Calculated properties

Li2Ag8Pb5Mg5S20 in I-4, (110) surface / r2SCAN / γ_surf: 0.40 J/m2
orthorhombic Co4Ni5Pt9 in Cmmm / r2SCAN / density: 15.95 g/cc / decomposition energy (negative if stable): 17 meV atom⁻¹ / atomisation energy per atom: 5.31 eV atom⁻¹ / electronic density of states at the Fermi level N(E_F): 0.91 per eV per atom
orthorhombic Ti3NbC4 in Cmmm / r2SCAN / density: 5.66 g/cc / decomposition energy (negative if stable): 1 meV atom⁻¹ / atomisation energy per atom: 7.28 eV atom⁻¹ / electronic density of states at the Fermi level N(E_F): 0.22 per eV per atom
Mg10Ni3O16 in Pmmn / HSE06 / calculated minimum direct energy gap: 2.82 eV / density: 3.96 g/cc / decomposition energy (negative if stable): 51 meV atom⁻¹
Ta2NiRhB2 in Pmn21 / r2SCAN / ΔH_f: -0.64 eV atom⁻¹
Mg2As2O7 in Fd-3m / HSEsol / average volume per atom: 9.3 Å³/atom [experiment: Mg2As2O7 (C2/m): volume 11.77 Å³/atom (diffraction)]
rhombohedral Y3ThN3F2 in R3m / r2SCAN / density: 7.20 g/cc / atomisation energy per atom: 6.39 eV atom⁻¹ / electronic density of states at the Fermi level N(E_F): 0.23 per eV per atom
tetragonal Ta5W17GeSb in I4mm / r2SCAN / calculated energy band gap: 0.00 eV
TiV5C6 in C2/m, (131) surface / r2SCAN / work function φ: 4.11 eV
Bi5Ir2O12 in C2/m / r2SCAN / shear modulus: 48 GPa / Young's modulus E: 127 GPa
hexagonal Hf2Ta2B2C3 in P-6m2, rich: C / r2SCAN / surface energy of the most stable facet and termination in the C-rich limit: 3.22 J/m2 / work function of the most stable termination of the lowest-energy surface in the C-rich limit: 6.14 eV
Hf2PN2 in P63/mmc / r2SCAN / net magnetic moment μ: 0.00 Bohr magnetons per atom
monoclinic La4In2Se7 in P2_1/m / HSE06 / calculated energy band gap: 1.47 eV
tetragonal Fe4Ga in I4/m / r2SCAN / ΔH_f: -0.03 eV atom⁻¹
rhombohedral Th4N5 in R-3m / r2SCAN / calculated energy band gap: 0.00 eV
ThNi2Si2 in I4/mmm, (102) surface, no spin / r2SCAN / γ_surf: 1.70 J/m2
c-BN / r2SCAN / average volume per atom: 5.9 Å³/atom [experiment: volume 5.91 Å³/atom (diffraction)]
triclinic Sc2Nb2F13 in P-1 / r2SCAN / density: 3.66 g/cc / decomposition energy (negative if stable): 40 meV atom⁻¹ / atomisation energy per atom: 5.55 eV atom⁻¹
cubic Ho5Sc3Ir2Al2 in F-43m / r2SCAN / ΔH_f: -0.60 eV atom⁻¹
tetragonal Ti3In2Sn(110) slab in P4/mmm, slab: large / learned potential, on a structure that it relaxed and DFT didn't / H adsorption energy from a machine-learned potential (geometry optimized with that potential, not DFT): -0.19 eV / N adsorption energy from a machine-learned potential (geometry optimized with that potential, not DFT): -1.75 eV / E_ads(H) − E_ads(N) from an MLIP (MLIP-relaxed structure, no DFT relaxation): 1.56 eV
tetragonal KSrTiTaN4(001) slab in P4/nmm / r2SCAN / γ_surf: 0.22 J/m2
triclinic Li4Mg3Zn9In4S20 in P1, P-for-S substitution (P_S) / r2SCAN+rVV10, against HSE06's band edges / donor level below the CBM: 2.29 eV / dopant acceptor ionization energy E_A − E_V: 1.47 eV / ionisation energy of the defect's deepest level with respect to the closer band edge: 1.47 eV
orthorhombic Ti2TaO2N in Amm2 / the RPA on formation and cohesion (on r2SCAN's orbitals) (remark: from hcp Ti) / formation energy from exact exchange plus RPA correlation (EXX+RPA): -2.20 eV atom⁻¹
Pt3Ag2B in Cmcm / r2SCAN+D4 / calculated energy band gap: 0.00 eV